## greenockite (CdS), ε_biax = +0.5% in the (0001) plane
DFT (PBEsol) results
volume per atom: 24.9 Å3/atom
measured: unstrained CdS (P63mc): volume = 25.12 Å³/atom (diffraction)

## rhombohedral AlF3, ε_biax = +3% in the (0001) plane
BLYP results
remark: doubtful
volume per atom: 12.7 Å3/atom
measured: unstrained AlF3 (R-3c): volume = 10.92 Å³/atom (diffraction)

## hexagonal HfB2
DFT (r2SCAN) results
volume per atom: 9.9 Å3/atom
measured: volume = 9.90 Å³/atom (diffraction)

## O3-NaRhO2 (R-3m, No. 166)
DFT (PBE) results
volume per atom: 11.1 Å3/atom
measured: volume = 10.75 Å³/atom (diffraction)